First-principles data

Calculations on cubic ordered Ba0.75Sr0.25O in Pm-3m (+4.5% [001] uniaxial strain, lateral dimensions fixed) with HSE06@PBE yield a computed bandgap of 3.6 eV. With GW (G₀W₀@PBE), we obtain for half-Heusler ScAuSn in F-43m (uniaxial [001] strain of +3%) (remark: doubtful: the gap is so narrow that the bands may be crossed or inverted) a computed bandgap of 0.0 eV. Calculations on monoclinic Mg4GeSnO8 in P2/m with HSE06 yield a computed bandgap of 4.9 eV. With PBE, we obtain for tetragonal Ba2VRuO6 in P4/mmm (sheared by +2.4% between the [100] and [001] axes) a computed bandgap of 0.0 eV. Experimentally, PbSe0.5Te0.5 (alloy, Fm-3m) has a band gap of 0.3 eV (300 K, optical gap). Calculations on rhombohedral ordered PbSe0.5Te0.5 in R-3m with B3LYP yield a computed bandgap of 1.6 eV. In experiments on unstrained SiO2 (phase not stated), the band gap is 9.0 eV (300 K). Calculations on SiO2 in P6322 (+1.2% biaxial strain in the (0001) plane) with PBEsol yield a computed bandgap of 5.5 eV. With PBE, we obtain for cubic Sr2ZrTiO6 in Fm-3m a computed bandgap of 2.4 eV. With HSE06@PBE, we obtain for monoclinic Al5PAs2Sb2 in Cm a computed bandgap of 1.6 eV.